Computed values

vdW-DF3-opt1 predicts that C6H11NO5 (space group P1) (at 1 GPa) has a mean atomic volume of 7.5 Å^3/atom. As measured, C6H11NO5 (P1) at ambient pressure has a volume of 8.15 Å³/atom (150 K, diffraction).

MS0 gives Al8SiCN4S2 (space group Amm2) (-3% uniaxial strain along [100]) a DOS within ~0.4 eV of EF of 0.105 states/eV per atom.

DFT (PBEsol) gives LaGa6Al (space group P4/mmm) (+3% uniaxial strain along [110], other dimensions held) (remark: doubtful) a DOS within ~0.2 eV of EF of 0.384 states/eV per atom and an E_strained − E_unstrained of 3.951 meV per atom.

HSE06 hybrid DFT gives InAl2GaP3As (space group Pm) (remark: doubtful: it includes the strain energy of another functional's geometry) a ΔHf of -0.54 eV per atom.

HSE06 hybrid DFT gives CdSiS (space group P3m1) a calculated Eg (direct) of 0.916 eV.

DFT (PBEsol) gives BaSrZrTaO6 (space group I-4m2) a mean atomic volume of 13.8 Å^3/atom.

HSE06 hybrid DFT predicts that Sc2O2Se (space group P-3m1, No. 164) has a calculated Eg (direct) of 2.900 eV and a harmonic average of the effective mass of holes over crystal directions of 0.466 mₑ.

DFT (PBEsol) predicts that Ti3Co5 (space group Cmmm, No. 65) has a ΔHf of -0.38 eV per atom.